| Formula | Space group | System | Functional | Remark | Volume [Å³/atom] | experiment |
|---|---|---|---|---|---|---|
| C10H18 | P2_1/c | pressure: 0.5 GPa | HSE06+D3 | - | 7 | C10H18 (P21/c) at ambient pressure: volume = 8.67 Å³/atom (150 K, diffraction) |
| CN2OSe2 | P2_12_12_1 | - | rev-vdW-DF2 | - | 18 | - |
| Y2Pt3PdAl2 | P3m1 | - | r²SCAN | - | 19 | - |
| MoIr3Al2 | P4/mmm | - | DFT-LDA | - | 14 | - |
| Cd3ZnS3Te | P3m1 | pressure: 4 GPa | r²SCAN | - | 25 | - |
| ErCoIr4 | Cmmm | at 10 GPa | PET-OMat-S (machine-learned potential) | - | 16 | - |
| NpPt2Ge2 | I4/mmm | - | rVV10 | not the ground state; doubtful: it relaxed to a cell whose proportions differ from the given one's by over 8% | 20 | - |
| InSeCl7 | P1 | pressure: 2 GPa | HSE06+D3 | - | 26 | - |
| Sc2Pd6B | Fm-3m | - | r²SCAN | - | 15 | - |
| Zr2S3 | C2/m | uniaxially strained by -2.25% along [100] | GGA-PBEsol | - | 19 | - |
| SnGe3O8 | C2/m | - | PET-OMAD-S+D3(BJ) (machine-learned potential) | - | 10 | - |
| ThRhAs | F-43m | - | r²SCAN | - | 23 | - |
| C6H7NO3 | P2_1/m | - | r²SCAN+rVV10 | - | 9 | volume = 9.54 Å³/atom (200 K, diffraction) |
| Fe3Ir | P4/mmm | - | PET-OMat-S (machine-learned potential) | - | 13 | - |
| WIr3 | Pm-3m | - | MACE-MPA-0 (machine-learned potential) | - | 15 | WIr3 (P63/mmc): volume = 14.35 Å³/atom (diffraction) |
| CuSnBi | R-3m | pressure: 1.5 GPa | HSE | - | 24 | - |
| NaCaP | F-43m | - | PET-MAD-S 1.6 (machine-learned potential) | - | 26 | - |
| Fe3Co2Al3 | R3m | pressure: 6 GPa | EAM (force field) | - | 12 | - |
| C2Sb2O6S2 | C2/c | pressure: 6 GPa | HSE06+D3(BJ) | - | 14 | - |
| Pb4H6Cl10Si4 | P-1 | pressure: 1.5 GPa | PET-MAD-S 1.6+D3(BJ) (machine-learned potential) | - | 22 | - |
| Ta4IrCu3Al4 | Amm2 | at 10 GPa | r²SCAN | - | 14 | - |
| Al6AsP5 | Cm | - | PET-MAD-S 1.6 (machine-learned potential) | - | 21 | - |
| NiAg2Sn4 | C2/m | - | GGA-PBEsol | - | 21 | - |
| Cs2CuCl3Br | I4mm | - | r²SCAN | - | 31 | - |